Calculated properties

Task: estimate the DFT-LDA result for tetragonal ZrWO₅ (I4mm) (external pressure of 10 GPa).
Answer: change in volume -15.96 %

Q: What does DFT (PBEsol) give for hexagonal LiNa₂CuTe₂ (P6̄m2)?
A: The electron effective mass is 0.09 m_e.

Task: estimate the revTPSS result for orthorhombic RuNiGeSi (Pmn2₁).
Answer: computed band gap 0.00 eV

Task: estimate the PET-OMAD-S (machine-learned potential) result for trigonal MgCd₂ZnS₄ (P3m1) (remark: without LO-TO splitting).
Answer: highest zone-center phonon 375 cm-1

Q: What does PET-OMat-S (machine-learned potential) give for ReW2O9 (P-3m1) (-3% uniaxial strain along [11-20], other dimensions held)?
A: The energy relative to the unstrained cell is 16.04 meV/atom and the uniaxial stress, positive in tension is -12.36 GPa.

Task: estimate the DFT (PBE) result for a sheet of CaH₂O₂.
Answer: lowest optical phonon at the zone centre (negative if imaginary) 233.1 cm⁻¹

Q: What does optB88-vdW give for orthorhombic Cs₂PdBr₃Cl (Amm2) (remark: doubtful)?
A: The hole mass (harmonic mean over directions) is 3.896 m_e.

Measurements on NaCl (Fm-3m) find a highest zone-centre phonon of 164 cm⁻¹ (film, far-infrared transmission).
Q: What does PBE+SOC give for rock-salt NaCl (Fm-3m) (remark: without LO-TO splitting)?
A: The highest zone-center phonon is 175 cm-1.

Q: What does DFT (PBE) give for CoGa3 (P42/mnm) (-2% uniaxial strain along [100])?
A: The density of states within about 0.4 eV of the Fermi level is 0.391 states/eV per atom, the energy relative to the unstrained cell is 3.392 meV/atom and the uniaxial stress, positive in tension is -3.353 GPa.

Q: What does rSCAN give for trigonal ZrTiVN₃ (P3m1) (remark: doubtful: it includes the strain energy of another functional's geometry)?
A: The formation energy is -1.66 eV/atom.

Task: estimate the r2SCAN meta-GGA result for cubic Pt₃Hg (Pm3̄m) ((111) in-plane biaxial strain of +1.6%, no out-of-plane cell relaxation) (remark: without LO-TO splitting).
Answer: highest zone-center phonon 156 cm-1

Q: What does DFT (PBEsol) give for PdNiIn3 (P3m1) (-1.5% uniaxial strain along [0001])?
A: The density of states within about 0.2 eV of the Fermi level is 0.314 states/eV per atom and the uniaxial stress, positive in tension is -2.700 GPa.

Task: estimate the DFT (PBE) result for tetragonal Sr₂RuSnO₆ (I4/m) (uniaxially strained by +1.5% along [110]) (remark: not the ground state).
Answer: density of states within about 0.2 eV of the Fermi level 0.371 states/eV per atom, spin polarisation near the Fermi level -99.50 %, largest spin moment on one atom 1.417 μB, energy relative to the unstrained cell 1.292 meV/atom and uniaxial stress, positive in tension 2.737 GPa

Q: What does MEAM (force field) give for L10 titanium monoaluminide?
A: The lowest optical phonon at the zone centre (negative if imaginary) is 233.6 cm⁻¹.

Experimentally, unstrained LiIO3 (P63) has a highest zone-centre phonon of 848 cm⁻¹ (single crystal, E1 polar mode, Raman).
Task: estimate the DFT (PBEsol) result for hexagonal lithium iodate (uniaxially strained by +2% along [0001]) (remark: without LO-TO splitting).
Answer: highest zone-center phonon 778 cm-1

Task: estimate the DFT (PBE) result for Tb3Co9Ga4 (Pm-3m).
Answer: lattice constant a 6.133 Å

Q: What does DFT (PBE) give for w-BN (P63mc) (+2.4% uniaxial strain along [1-100], other dimensions held)?
A: The hole mass (harmonic mean over directions) is 0.695 m_e, the energy relative to the unstrained cell is 9.388 meV/atom and the uniaxial stress, positive in tension is 20.80 GPa.

Q: What does DFT (PBEsol) give for trigonal TaSiCSn (P3m1) (external pressure of 5 GPa)?
A: The volume is 15.9 Å³/atom.

Task: estimate the DFT (PBE) result for rhombohedral Al₄HfZrC₅ (R3m) (-1% biaxial strain parallel to (0001)).
Answer: density of states within about 0.4 eV of the Fermi level 0.154 states/eV per atom

Task: estimate the r2SCAN+rVV10 result for tetragonal NiIn₂O₄ (I4/mmm) (same cell size and shape as NiY₂O₄).
Answer: magnetic moment 0.24 μB/atom

Task: estimate the DFT (PBE) result for trigonal Sn₅Si₇ (P3m1) (+0.8% biaxial strain parallel to (101̄0)).
Answer: lattice constant c 20.97 Å, density 4.091 g/cm³, mean distance to the nearest neighbour 2.511 Å, shortest distance from Sn to its first shell of neighbours 2.593 Å, longest distance from Sn to its first shell of neighbours 2.885 Å and strain normal to the (10-10) plane -0.771 %

Task: estimate the PBE+D3(BJ) result for orthorhombic Hf₂N₂ClBr (Pmm2).
Answer: computed smallest direct gap 2.148 eV

Task: estimate the DFT (PBE) result for Ge3N2P2 (Pm) (+1% biaxial strain in the (001) plane).
Answer: volume 16.6 Å³/atom

Task: estimate the DFT (PBE) result for monoclinic HfZr₂TiO₈ (C2/m).
Answer: hole mass (harmonic mean over directions) 2.080 m_e